[WC] TaCu [R-3m], +2.25% biaxial strain in the (0001) plane: average DOS within approximately ±0.2 eV of the Fermi level = 0.764 states/eV per atom, Fermi velocity averaged over the Fermi surface = 5.035 10⁵ m/s
[PBE] copper tantalum sulfide [P-43m], constrained to the Cu3TaSe4 lattice: nearest-neighbor distance averaged over all atoms = 2.361 Å, mean distance between the sulfur site and the 4 closest atoms = 2.405 Å
[PBE+U] RbKVF5 [C2/m]: magnetic moment per atom = 0.0 μB/atom
[PBEsol] SnCdTe2 [R-3m]: mean atomic volume = 29 Å3/atom
[GW (G0W0@PBE)] rock-salt rubidium bromide [Fm-3m]: calculated direct gap Eg,dir = 6.692 eV [experiment: band gap 7.2 eV]
[PBE] Li2TaNbO6 [Amm2]: mean atomic volume = 14 Å3/atom
[PET-MAD-S 1.6 (machine-learned potential)] Ta2S5 [Pbam]: lowest optical-branch frequency at the BZ center (negative for an imaginary mode) = 28.50 cm-1
[PBE] CrMoN2 [P-3m1], -2.25% biaxial (11-20) strain at constant perpendicular cell length (remark: doubtful): nearest-neighbor distance averaged over all atoms = 2.035 Å, shortest bond length from Mo to its first coordination sphere = 2.130 Å, distance from Mo to its farthest first-shell neighbor = 2.137 Å